Simulation summary

| crystal | symmetry | case | functional | remark | result | experiment |
|---|---|---|---|---|---|---|
| GeTe | P63/mmc | - | PET-OMAD-S (machine-learned potential) | - | bulk modulus 49 GPa | GeTe (rhombohedral, R3m): bulk modulus = 38.7 GPa (ceramic, 300 K, derived from ultrasonic sound velocities) |
| YSc3GaN5 | R3m | - | r2SCAN | - | computed smallest direct gap 1.613 eV | - |
| Mn2ZrTiO6 | R3 | - | SevenNet-l3i5 (machine-learned potential) | - | lowest optical phonon at the zone centre (negative if imaginary) 137.5 cm⁻¹ | - |
| NbReS3Se | P3m1 | - | PBE+D3(BJ) | - | volume 18.5 Å³/atom | - |
| Si3C5 | - | sheet, +1.6% biaxial strain in its plane | HSE06@PBE | doubtful | electron affinity 3.70 eV | - |
| TaW7 | P2/m | - | EAM (force field) | - | volume 16.1 Å³/atom | - |
| Mg2SiO4 | Fd-3m | - | TPSS | doubtful: it includes the strain energy of another functional's geometry | energy relative to the Pnma structure 53.58 meV/atom | - |
| CuInTe2 | C2/m | +1% biaxial strain in the (100) plane, other dimensions held | PBE | - | density of states within about 0.2 eV of the Fermi level 0.670 states/eV per atom; mean Fermi velocity 5.576 10⁵ m/s; energy relative to the unstrained cell 1.475 meV/atom; mean in-plane stress, positive in tension 1.118 GPa | - |